DFT results

Within DFT-PBE, cubic HfSrO3 (space group Pm-3m) is found to have a ρ of 7.325 g/cm3, an average nearest-neighbor distance of 2.244 Å, a unit-cell parameter a of 4.145 Å and an average Hf-site bond length (6 nearest neighbors) of 2.072 Å. When HfSrO3 (Pm-3m) is measured, a = 4.08 Å (E2_1 (perovskite type), listed as cubic, diffraction). When HfSrO3 (perovskite) is measured, the density is 7.74 g/cm³ (from unit-cell volume).
Within DFT-PBEsol, Ni2SeO (space group P4/mmm) (in the unit cell of Ni2SO) is found to have an average nearest-neighbor distance of 2.187 Å and an average Se-site bond length (6 nearest neighbors) of 2.208 Å.
GaAlInScO6 (space group R3) (-2.25% biaxial strain parallel to (0001)) was studied in DFT-PBEsol, where its V/N equals 10.3 Å3/atom.
Within DFT-r2SCAN, Ta2ScLuO8 (space group Cm) (uniaxial strain ∥ [100]: -2%) is found to have a V/N of 14.2 Å3/atom.
Li4NH (space group I41/a) was studied in r²SCAN+D4 (remark: without LO-TO splitting), where its highest optical phonon frequency at Γ equals 907 1/cm. Measurements on Li4NH (I41/a) find a highest zone-centre phonon of 775 cm⁻¹ (powder, Raman spectroscopy).
A nanosheet of SnSeS (+1.5% in-plane biaxial strain) was studied in PET-OMat-S (machine-learned potential), where its E_strain equals 4.238 meV per atom and its mean in-plane 2D stress (positive = tensile) equals 1.065 N/m.
LaAlO3 (space group Imma) was studied in PET-MAD-S 1.6+D3(BJ) (machine-learned potential), where its V/N equals 10.7 Å3/atom. When LaAlO3 (Pm-3m) is measured, the volume is 11.11 Å³/atom (diffraction).
NbVC2 (space group Fd-3m) was studied in DFT-PBEsol, where its N(E) within ~0.4 eV of EF equals 0.436 states/eV per atom and its energy difference ΔE with respect to the R-3m ordered configuration equals 0.549 meV per atom.
ordered Ta0.5Nb0.5VO5 (space group Pm) ((100) in-plane biaxial strain of +2.4%, no out-of-plane cell relaxation) was studied in DFT-PBEsol, where its calculated Eg (direct) equals 1.747 eV.
wurtzite GaN (+1.5% biaxial strain parallel to (0001)) was studied in Tersoff (force field) (remark: without LO-TO splitting), where its highest optical phonon frequency at Γ equals 770 1/cm. In the lab, unstrained GaN (P63mc) shows a highest zone-centre phonon of 692 cm⁻¹ (300 K, inelastic x-ray scattering).
Within DFT-PBE, Bi3FeTa5 (space group P63/mcm) is found to have a net magnetization of 0.00 μB/atom.
Within DFT-PBE, ordered Sc0.5In0.5N (space group P4/mmm) (remark: doubtful) is found to have a hole conductivity effective mass (directional harmonic mean) of 0.518 m₀.
MoTa (space group Cmmm) (+0.75% biaxial strain parallel to (100)) was studied in PET-OMat-S (machine-learned potential), where its minimum optical phonon frequency ω_min at the Γ point (imaginary modes negative) equals 156.9 1/cm.
Within DFT-PBE, Sn3Co7Pd2 (space group P3m1) is found to have a net magnetization of 0.79 μB/atom.
Sb5As3 (space group Cm) was studied in PET-MAD-S 1.6 (machine-learned potential) (remark: doubtful: it relaxed to a cell whose proportions differ from the given one's by over 8%), where its formation energy from the elements equals 0.04 eV per atom.
Ir2Fe2Li5O10 (space group C2) was studied in DFT-r2SCAN, where its net magnetization equals 0.01 μB/atom.
Within DFT-r2SCAN, Ge6SiO8 (space group P63mc) (remark: doubtful: it includes the strain energy of another functional's geometry) is found to have a formation energy from the elements of -1.56 eV per atom.
rock-salt ZrN (space group Fm-3m) was studied in revPBE, where its V/N equals 12.2 Å3/atom. As measured, it has a volume of 11.99 Å³/atom (diffraction).
Within DFT-PBEsol, NaPbSi (space group P63/mmc) is found to have a formation energy from the elements of 0.14 eV per atom.
Al2Ta5TiC4 (space group P3m1) (uniaxial strain ∥ [11-20]: -2.4%, transverse dimensions constant) was studied in DFT (LDA), where its N(E) within ~0.4 eV of EF equals 0.273 states/eV per atom, its E_strain equals 11.24 meV per atom and its longitudinal stress in uniaxial tension (+) or compression (−) equals -11.65 GPa.
Mg3Sb2 (space group Pn-3m) was studied in DFT-PBEsol, where its V/N equals 28.9 Å3/atom. In the lab, Mg3Sb2 (P-3m1) shows a volume of 26.18 Å³/atom (diffraction).
orthorhombic PtSi (-4.5% biaxial strain parallel to (001)) was studied in DFT-PBEsol, where its N(E) within ~0.2 eV of EF equals 0.276 states/eV per atom, its E_strain equals 58.13 meV per atom and its avg. in-plane stress (+ = tension) equals -14.03 GPa.
Within SCAN, ordered Mg0.75Cd0.125Zn0.125Se (space group Cmmm) is found to have a calculated Eg (direct) of 0.750 eV.
GaNi2As (space group Pmn21) was studied in DFT-PBE, where its N(E) within ~0.2 eV of EF equals 0.392 states/eV per atom.